Highest zone-center phonon (calculated without LO-TO splitting): calculated and measured

### scheelite CaWO4
| source | value | notes |
|---|---|---|
| optB88-vdW | 896 cm⁻¹ | calculated |
| DFT (LDA) | 917 cm⁻¹ | calculated |
| DFT (PBEsol) | 906 cm⁻¹ | calculated |
| DFT (r2SCAN) | 925.3 cm⁻¹ | calculated |
| PBE0 | 949 cm⁻¹ | calculated |
| measured | 911 cm⁻¹ | room-temperature Raman scattering |
| measured | 912 cm⁻¹ | scheelite, quoted from earlier observation |
| measured | 910 cm⁻¹ | spontaneous Raman |

### γ-MnO(OH)
| source | value | notes |
|---|---|---|
| r2SCAN+U | 2758 cm⁻¹ | calculated |
| measured | 2650 cm⁻¹ | gamma-MnOOH, powder, FTIR |

### KCuC2 (P42/mmc)
| source | value | notes |
|---|---|---|
| hybrid DFT (HSE06) | 2050 cm⁻¹ | calculated |
| DFT (r2SCAN) | 2001 cm⁻¹ | calculated |
| optB88-vdW | 1970 cm⁻¹ | calculated |
| DFT (PBEsol) | 1972 cm⁻¹ | calculated |
| PET-OMat-S (machine-learned potential) | 1979 cm⁻¹ | calculated |
| measured | 1959 cm⁻¹ | powder, Raman |

### brucite Mg(OH)2
| source | value | notes |
|---|---|---|
| hybrid DFT (HSE06) | 3907 cm⁻¹ | calculated |
| DFT (PBEsol) | 3675 cm⁻¹ | calculated |
| DFT (LDA) | 3639 cm⁻¹ | calculated |
| DFT (PBE) | 3734 cm⁻¹ | calculated |
| DFT (r2SCAN) | 3839 cm⁻¹ | calculated |
| measured | 3697 cm⁻¹ | brucite, powder, FTIR |

### pyrargyrite (Ag3SbS3)
| source | value | notes |
|---|---|---|
| r2SCAN+rVV10 | 333 cm⁻¹ | calculated |
| measured | 322 cm⁻¹ | powder, 77 K, infrared absorption |

### hcp Zn (P63/mmc)
| source | value | notes |
|---|---|---|
| DFT (LDA) | 164 cm⁻¹ | calculated |
| hybrid DFT (HSE06) | 129 cm⁻¹ | calculated |
| PBE0 | 131 cm⁻¹ | calculated |
| DFT (PBE) | 132 cm⁻¹ | calculated |
| MS2 | 145 cm⁻¹ | calculated |
| measured | 4.57 THz, or 152 cm⁻¹ | hcp, 80 K, Γ3+ mode |

### brucite-type Ni(OH)2
| source | value | notes |
|---|---|---|
| LDA+U | 3516 cm⁻¹ | calculated |
| DFT (LDA) | 3473 cm⁻¹ | calculated |
| rev-vdW-DF2 | 3596 cm⁻¹ | calculated |
| r2SCAN+rVV10 | 3752 cm⁻¹ | calculated |
| vdW-DF-C09 | 3457 cm⁻¹ | calculated |
| measured | 3639 cm⁻¹ | powder, 295 K, infrared absorption |
| measured | 3634 cm⁻¹ | powder, FTIR spectroscopy |
| measured | 3636 cm⁻¹ | beta, brucite type, powder, 300 K, FTIR transmission |

### HfS3 (P21/m)
| source | value | notes |
|---|---|---|
| rVV10 | 491.3 cm⁻¹ | calculated |
| optB88-vdW | 495.6 cm⁻¹ | calculated |
| MACE-MPA-0+D3(BJ) (machine-learned potential) | 482 cm⁻¹ | calculated |
| DFT (LDA) | 494.9 cm⁻¹ | calculated |
| r2SCAN+D3(BJ) | 533.6 cm⁻¹ | calculated |
| measured | 525 cm⁻¹ | ZrSe3 type, Bu mode, S-S pair stretch, infrared transmission |
| measured | 524 cm⁻¹ | 298 K, Ag mode, Raman |
| measured | 527 cm⁻¹ | 298 K, Ag mode, Raman |

### InSe (R3m)
| source | value | notes |
|---|---|---|
| PBE+D3 | 220.3 cm⁻¹ | calculated |
| CHGNet 0.3.0+D3(BJ) (machine-learned potential) | 166.3 cm⁻¹ | calculated |
| HSE06+D3 | 237 cm⁻¹ | calculated |
| SevenNet-l3i5+D3(BJ) (machine-learned potential) | 212.6 cm⁻¹ | calculated |
| PBE+D3(BJ) | 224 cm⁻¹ | calculated |
| measured | 227 cm⁻¹ | gamma (layered), Raman |

### zinc-blende InSb (F-43m)
| source | value | notes |
|---|---|---|
| PW91 | 164.5 cm⁻¹ | calculated |
| PBE+D4 | 175.3 cm⁻¹ | calculated |
| DFT (LDA) | 179.8 cm⁻¹ | calculated |
| PET-OMat, harmonic, on a structure that the potential relaxed and DFT didn't | 161 cm⁻¹ | calculated |
| DFT (PBEsol) | 173.1 cm⁻¹ | calculated |
| measured | 179.5 cm⁻¹ | 300 K, THz-TDS and far-FTIR reflectivity |
| measured | 179.6 cm⁻¹ | zincblende, 300 K, polarized micro-Raman |
| measured | 184.8 cm⁻¹ | - |
| measured | 180 cm⁻¹ | zinc blende, Raman spectroscopy |

### Bi7O5F11 (C2)
| source | value | notes |
|---|---|---|
| DFT (r2SCAN) | 595 cm⁻¹ | calculated |
| measured | 595 cm⁻¹ | Raman spectroscopy |

### monoclinic LaTaO4 (P21/c)
| source | value | notes |
|---|---|---|
| DFT (r2SCAN) | 866 cm⁻¹ | calculated |
| r2SCANh | 880 cm⁻¹ | calculated |
| hybrid DFT (HSE06) | 880 cm⁻¹ | calculated |
| measured | 832 cm⁻¹ | polycrystal, 97.5% dense, infrared reflectivity fit |